Calculated properties

Formula	Space group	System	Theory	Remark	Result	lab value
Li₂O	Pnma	-	AM05	-	electron effective mass 0.77 m_e	-
C₂SiTi	P6₃mc	uniaxially strained by -1.5% along [112̄0]	GGA-PBEsol	-	hole mass (harmonic mean over directions) 1.451 m_e	-
V2Cr2C3	C2/m	-	GGA-PBEsol	-	formation energy -0.4 eV/atom	-
CoMn₂Pt	P4/mmm	-	OFR2	-	magnetic moment 2.2 μB/atom	-
CSe2	Cmce	-	rVV10	-	electron effective mass 1.02 m_e	-
CoCu₄In	F4̄3m	+1.6% equibiaxial strain in (001)	SevenNet-0 (machine-learned potential)	-	volume 14 Å³/atom	-
Au₃Pt₄Sn	I4/mmm	lattice fixed to that of Pt₄Cu₃Sn	r2SCAN+rVV10	-	density of states within about 0.2 eV of the Fermi level 0.295 states/eV per atom	-
In₂Pt	I4/mcm	-	r²SCAN	-	volume 20 Å³/atom	In2Pt (Fm-3m): volume 21.37 Å³/atom (diffraction)
IrOSr₆	P3̄1m	lattice fixed to that of Ba₆IrO	LDA	-	theoretical band gap 0.0 eV	-
Lu₃NbO₇	Cmcm	-	HLE16	doubtful	electron effective mass 1.93 m_e	-
CuAl3P2Te2	P-4m2	-	PBEsol+U+SOC	-	elastic constant C13 54.44 GPa; elastic constant C33 96.30 GPa; elastic constant C44 39.77 GPa; Poisson's ratio (Hill average) 0.300; longitudinal speed of sound in a polycrystal 5.256 km/s; transverse speed of sound in a polycrystal 2.809 km/s	-
AsIn₄NSb₂	P3m1	-	HSE	-	density of states within about 0.2 eV of the Fermi level 0.138 states/eV per atom	-
Al₇As₂PSb₄	R3m	at 6 GPa	HSE	-	change in volume -7.616 %	-
ScLi4Sn	F-43m	-	SevenNet-0 (machine-learned potential)	-	lowest optical phonon at the zone centre (negative if imaginary) 114.9 cm⁻¹	-
Fe2InSi	P4/mmm	spins ferromagnetic	GGA-PBEsol	-	lattice constant a 2.817 Å; lattice constant c 6.370 Å; density 8.364 g/cm³; mean distance to the nearest neighbour 2.464 Å	-
O₈Ta₃	Pmma	-	HSE	-	volume 13 Å³/atom	volume 13.02 Å³/atom (diffraction)
PbSeSnTe	Pmm2	+2.4% equibiaxial strain in (001)	SOGGA	-	energy relative to the unstrained cell 9.131 meV/atom; mean in-plane stress, positive in tension 2.080 GPa	-
1T-TiS2	P-3m1	-	RPA@r2SCAN	-	formation energy -1.5 eV/atom	formation enthalpy -407.1 kJ/mol (A (low-temperature solid), 298 K)
AlAs₃Ga₃P	Pmm2	uniaxially strained by -1.5% along [100]	HSE	-	theoretical smallest direct gap 1.846 eV; energy relative to the unstrained cell 2.110 meV/atom; uniaxial stress, positive in tension -1.966 GPa	-
CoMo₂Rh	P4/mmm	-	HSE	-	elastic Debye temperature 542.2 K	-
HfSe₂	P6₃/mmc	-	r2SCAN+D3(BJ)	-	density 7.407 g/cm³; mean distance to the nearest neighbour 2.682 Å; lattice constant a 3.648 Å; lattice constant c 13.09 Å; shortest distance from Hf to another atom 2.682 Å	HfSe2 (P-3m1): density 7.46 g/cm³
Li2PtH6	Fm-3m	-1% uniaxial strain along [110]	DD-RSH-CAM	-	theoretical smallest direct gap 6.314 eV	-
L12 CoPt₃	-	-	WC	-	orbital moment of the most magnetic element 0.055 μB	-
Co₂Nb₅	I4/mmm	-	GGA-PBEsol	-	density of states within about 0.2 eV of the Fermi level 1.197 states/eV per atom; shear modulus (Hill average) 38.01 GPa; Young's modulus (Hill average) 107.1 GPa; elastic constant C11 259.3 GPa; elastic constant C12 175.5 GPa; elastic constant C13 150.3 GPa	-
AuCu3-type Al₃Pu	-	+1.5% equibiaxial strain in (001)	r2SCAN+SOC	-	theoretical band gap 0.0 eV	-
nevskite (BiSe)	-	uniaxially strained by -1.5% along [11̄00]	vdW-DF3-opt1	-	volume 29 Å³/atom	unstrained BiSe (Fm-3m): volume 26.87 Å³/atom (diffraction)
AgSbS	Pnma	-	SevenNet-l3i5 (machine-learned potential)	-	lowest optical phonon at the zone centre (negative if imaginary) 22.77 cm⁻¹	-
Au₂NiSn	R3m	[11̄00]–[0001] shear strain: +1.8%	HSE	-	theoretical band gap 0.0 eV	-
MnFe2Al4	R-3m	at 20 GPa	GGA-PBEsol	doubtful	density of states within about 0.4 eV of the Fermi level 0.442 states/eV per atom; largest spin moment on one atom 2.598 μB	-
Pb₇STe₆	C2/m	-	HSE	-	theoretical band gap 1.1 eV	-
CaCoS₆Sr₂	P2₁/c	non-spin-polarized	HSE	-	density of states within about 0.4 eV of the Fermi level 0.096 states/eV per atom	-
O₆SnSrTi₂	R3	lattice fixed to that of SrSnHf₂O₆	HSE	-	theoretical band gap 2.9 eV	-